First-principles data

MgTi₃Ru₄ (space group R3̄m) ((0001) plane strained biaxially by -1%) was studied in HSE06, where its DOS near EF (about ±0.2 eV) equals 0.522 states/eV per atom, its ΔE vs. the undeformed cell equals 3.290 meV atom⁻¹ and its mean in-plane stress σ∥ (positive = tensile) equals -3.140 GPa.

Within HSE06, ZrVCu₂Ga₄ (space group P4mm) (+3% strain along the [100] axis, no transverse cell relaxation) is found to have a DOS near EF (about ±0.2 eV) of 0.397 states/eV per atom, a ΔE vs. the undeformed cell of 8.197 meV atom⁻¹ and a uniaxial stress σ (positive in tension) of 5.552 GPa.

Within r²SCAN, HfZrTiN3 (space group P21/m) is found to have an E_f of -1.96 eV per atom.

Within HSE06, Au3PTe2S2 (space group Pc) (on the lattice of Ag3PTe2S2) is found to have a calculated band gap Eg of 1.10 eV.

Within PET-MAD-S 1.6 (machine-learned potential), LaNbP₂ (space group R3̄m) is found to have an E_f of -1.23 eV per atom.

La₄Ag₃Au (space group P4/mmm) was studied in HSE06, where its calculated band gap Eg equals 0.00 eV.

Rb₂PbCl₄ (space group C2/m) was studied in HSE06, where its calculated band gap Eg equals 4.33 eV.

Within HSE06, RhCu₄Al₅ (space group C2/m) ((010) plane strained biaxially by +4.5%, remaining dimensions unchanged) is found to have a calculated band gap Eg of 0.00 eV.

MnSiN₂ (space group P6₃/mmc) was studied in PBEsol (remark: not the ground state), where its atomic volume equals 9.7 Å³ per atom. In the lab, MnSiN2 (Pna21) shows a volume of 10.89 Å³/atom (diffraction).

Cr5B3 (space group I4/mcm) (at 3 GPa) was studied in r²SCAN, where its lattice parameter a equals 5.393 angstrom, its lattice parameter c equals 9.830 angstrom, its theoretical density equals 6.793 g/cc, its mean nearest-neighbour distance equals 2.070 angstrom, its minimum first-shell coordination distance d_min of Cr equals 2.139 angstrom and its longest Cr bond length in the first coordination shell equals 2.246 angstrom. In the lab, Cr5B3 (Cr5B3 type, I4/mcm) at ambient pressure shows a = 5.46 Å.

Rh₄Ni₃ (space group Cm) was studied in PBEsol, where its DOS near EF (about ±0.2 eV) equals 1.605 states/eV per atom, its spin polarization around the Fermi energy equals -10.34 % and its max. atomic spin moment ms equals 0.519 μB.

K₂CdSnCl₆ (space group R3) was studied in PBEsol, where its CBM effective mass equals 0.45 mₑ.

Within MACE-MPA-0 (machine-learned potential), CrHfCN (space group P2₁/c) is found to have an atomic volume of 10.2 Å³ per atom.

Within PBEsol+DMFT, CdMoIr₂ (space group P4/mmm) is found to have a max. long-lived d moment (PM state) of 0.079 μB, a maximum instantaneous local moment of a d shell of 1.753 μB and a mass enhancement factor of 1.042.

Ca4SbAsBr2 (space group I-4m2) was studied in r²SCAN, where its Debye temperature from elastic wave velocities equals 250.2 K.

Within rMS-RPBEl, ScPt₅As (space group P4/mmm) (cell parameters taken from ScPt₅P) is found to have a DOS near EF (about ±0.2 eV) of 0.192 states/eV per atom.

Ga₂Al₂NP₃ (space group Cm) was studied in GFN1-xTB (tight binding), where its lowest q = 0 optical phonon frequency ν_opt (minus sign if imaginary) equals 79.75 cm⁻¹.

CoOF (space group P4₁2₁2) (AFM ↑↓↑↓) was studied in mTASK, where its calculated band gap Eg equals 0.80 eV.

Within PBEsol, Mn₂AlAu (space group P4/mmm) (remark: doubtful) is found to have an E_MAE (easy axis > 0) of 0.179 meV atom⁻¹ and a magnetocrystalline anisotropy energy density (positive for an easy axis) of 2.067 MJ/m³.

Within PET-MAD-S 1.6 (machine-learned potential), Rb₂NbCl₆ (space group Fm3̄m) is found to have an aggregate compressional wave velocity VP of 2.802 km/s, a vt (polycrystal) of 1.564 km/s and a Debye temperature from elastic wave velocities of 169.8 K.

Within r²SCAN, La₈P₄Se₂S (space group C2/m) is found to have a lattice parameter a of 12.04 angstrom, a unit cell dimension b of 12.07 angstrom, a lattice parameter c of 8.529 angstrom, a theoretical density of 5.390 g/cc, a mean nearest-neighbour distance of 2.982 angstrom and an interaxial angle β in the conventional cell of 134.9 degrees.

Within PBEsol, Pb₂BeSnTe₄ (space group P2/m) is found to have a DOS near EF (about ±0.2 eV) of 0.095 states/eV per atom, an isotropic shear modulus μ (Hill approximation) of 23.94 GPa, a Young's modulus (Voigt–Reuss–Hill average) of 61.78 GPa, a Voigt-Reuss-Hill Poisson ratio ν_VRH of 0.290, an aggregate compressional wave velocity VP of 3.278 km/s and a vt (polycrystal) of 1.781 km/s.

Within r²SCAN, Ag₂Al₃ (space group P3̄m1) is found to have a DOS near EF (about ±0.2 eV) of 0.270 states/eV per atom.

SiGe₂ (space group Fddd) was studied in PBEsol, where its theoretical density equals 5.521 g/cc, its mean nearest-neighbour distance equals 2.653 angstrom, its lattice parameter a equals 5.515 angstrom, its unit cell dimension b equals 8.159 angstrom, its lattice parameter c equals 9.269 angstrom and its avg. NN distance at the Si site (10 neighbors) equals 2.879 angstrom.

Within r²SCAN, CdZn₅S₅Se (space group P3m1) is found to have a calculated lowest direct bandgap of 1.941 eV.

Ti₅Al₄ (space group P6₃/mcm) was studied in r²SCAN, where its atomic volume equals 16.2 Å³ per atom.

Within PBEsol, Rb₂CdGeTe₄ (space group I4̄2m) is found to have an isotropic shear modulus μ (Hill approximation) of 8.41 GPa, a Young's modulus (Voigt–Reuss–Hill average) of 21.86 GPa, a c11 of 30.68 GPa, a c12 of 11.63 GPa and a c13 of 8.43 GPa.

Within LDA, PbSiCl₆ (space group Fm3̄m) is found to have an E_f of -1.13 eV per atom.

Ag₂HgSiSeTe₃ (space group P1) was studied in r²SCAN, where its ΔE relative to the Cm ordered structure (67% unlike pairs) equals 59.62 meV atom⁻¹.

Within PBEsol, AuPd₃ (space group Cmmm) (under an applied pressure of 3 GPa) is found to have an atomic volume of 14.9 Å³ per atom.

Within r²SCAN, cubic perovskite SrNbO₃ ((001) plane strained biaxially by +2%, remaining dimensions unchanged) is found to have a DOS near EF (about ±0.2 eV) of 0.259 states/eV per atom, a ΔE vs. the undeformed cell of 13.27 meV atom⁻¹ and a mean in-plane stress σ∥ (positive = tensile) of 8.085 GPa.

Ga5P4As (space group R-3m) was studied in PBEsol, where its DOS near EF (about ±0.2 eV) equals 0.486 states/eV per atom.